crystal & symmetry & system & measured & functional & calculated E$_{gap}$ [eV] \\
\hline
Ni4InSb & P-6m2 & - & - & DFT-PBE & 0.0 \\
cubic anhydrous calcium sulfate(110) surface & F$\bar{4}$3m, No. 216 & slab thickness = 6.0 Å & - & DFT-PBE & 5.1 \\
monoclinic ordered GeS$_{0.5}$Se$_{0.5}$ & P2$_1$/m, No. 11 & two-dimensional crystal, 1L & bulk GeS0.5Se0.5 (alloy, Pnma): band gap = 1.38 eV (polarised absorption and photoreflectance) & PW91 & 1.3 \\
monoclinic Ag$_3$Na$_2$Cl$_5$(010) surface & C2/m, No. 12 & slab thickness = 7.9 Å & - & HSEsol & 3.4 \\